First-principles data

Compound & Space group & Case & expt. & Method & Remark & Result \\
\hline
Ti2SiPTe2 & #115 & - & - & r2SCAN+D3(BJ) & - & calculated band gap E$_{g}$ 0.00 eV \\
LaCo$_{6}$As$_{2}$ & P4/mmm, No. 123 & - & - & BEEF-vdW & - & magnetic moment per atom 1.01 μ_B/atom \\
Ru4CoAu4 & I4/mmm & -2.4% biaxial strain in the (100) plane & - & DFT-r2SCAN & - & magnetic moment per atom 0.54 μ_B/atom \\
La7YO12 & Pm & +1.6% biaxial strain in the (001) plane & - & B3PW91 & - & calculated smallest direct gap 4.581 eV \\
PtAuO$_{2}$ & P2/m, No. 10 & - & - & DFT-r2SCAN & - & D(E) averaged from about 0.2 eV below to about 0.2 eV above E$_{F}$ 0.343 states/eV per atom \\
HfMnAu$_{6}$ & C2/m, No. 12 & - & - & DFT-r2SCAN & - & volume per atom 17.5 Å3/atom \\
Pt$_{16}$BiP & C2/m, No. 12 & - & - & PET-OMat-S (machine-learned potential) & - & lowest ω$_{opt}$(Γ) (< 0 if imaginary) -187.7 cm-1 \\
ordered TiP$_{0.5}$Sb$_{0.5}$ & P6$_{3}$/mmc, No. 194 & - & - & DFT-r2SCAN & - & formation enthalpy -1.02 eV per atom \\
Cu$_{2}$SiTe$_{3}$ & Cm, No. 8 & Imm2 order & - & BEEF-vdW & - & calculated band gap E$_{g}$ 0.00 eV \\
CrMnIrNi & Pmmm, No. 47 & - & - & DFT-r2SCAN & not the ground state; doubtful & bulk modulus B$_{0}$ 303 GPa \\
Ru$_{2}$PdNiSiGe$_{3}$ & P1, No. 1 & P1 order with 50% unlike pairs & - & PET-OMat-S (machine-learned potential) & - & polycrystalline transverse sound velocity 2.716 km s⁻¹; Debye temperature from elastic constants 369.2 K \\
Co$_{7}$Ag & P$\bar{6}$m2, No. 187 & - & - & PBEsol+DMFT & - & largest paramagnetic-state d-shell local moment at long times 0.928 μ_B; largest unscreened (instantaneous) d-shell local moment 1.645 μ_B; ratio of the quasiparticle effective mass to the band mass 2.612 \\
FrAg$_{2}$CuTe$_{2}$ & C2/m, No. 12 & - & - & DD-RSH-CAM & - & calculated smallest direct gap 3.745 eV \\
Rb$_{2}$GeBr$_{2}$I$_{2}$ & I4/mmm, No. 139 & -2% biaxial strain in the (001) plane & - & LAK & - & hole effective mass (harmonic mean over directions) 0.156 m0; strain energy E$_{s}$ 4.713 meV/atom; ⟨σ$_{∥}$⟩ (tension positive) -0.968 GPa \\
SbSeCl & C2, No. 5 & - & - & DFT (LDA) & doubtful: it includes the strain energy of another functional's geometry & E − E(P21/m ordering) 81.98 meV/atom \\
MnFe4Pd2Ni & P4/mmm & - & - & DFT-PBEsol & - & D(E) averaged from about 0.2 eV below to about 0.2 eV above E$_{F}$ 0.844 states/eV per atom; spin polarisation in the vicinity of the Fermi level -11.78 %; maximum local spin moment 2.922 μ_B \\
LaRhIn$_{4}$Si$_{2}$ & P4/mmm, No. 123 & - & - & DFT-r2SCAN & - & density 7.077 g/cm^3; average nearest-neighbor distance ⟨d$_{NN}$⟩ 2.696 Å; a-axis length 4.550 Å; cell parameter along the c axis 8.581 Å; mean distance d$_{avg}$ of the 9 nearest atoms from the In site 2.995 Å \\
Ge$_{2}$SnSSe$_{2}$ & C2, No. 5 & C2 order with 56% unlike pairs & - & LAK & doubtful & effective mass of electrons 0.17 m0 \\
ScHfTi2N4 & P2/m & - & - & optPBE-vdW & - & calculated band gap E$_{g}$ 0.00 eV \\
TaMnSe$_{5}$ & P2$_{1}$/m, No. 11 & +0.75% uniaxial strain along [010] & - & rVV10 & not the ground state & volume per atom 22.6 Å3/atom \\
Y$_{4}$Po$_{3}$Te & Pm$\bar{3}$m, No. 221 & - & - & optB88-vdW & - & volume per atom 31.1 Å3/atom \\
ordered Hf$_{0.25}$Zr$_{0.75}$Se$_{3}$ & Cm, No. 8 & -1.5% uniaxial strain along [010] & - & r2SCANh & - & calculated smallest direct gap 1.334 eV \\
B1 YN & - & +0.75% uniaxial strain along [001] & unstrained YN (Fm-3m): smallest direct gap = 1.45 eV (powder, optical absorption edge) & DD-RSH-CAM & - & calculated smallest direct gap 1.552 eV \\
Cu3AuZn & C2/c & - & - & DFT-HSE06 & - & formation enthalpy -0.11 eV per atom \\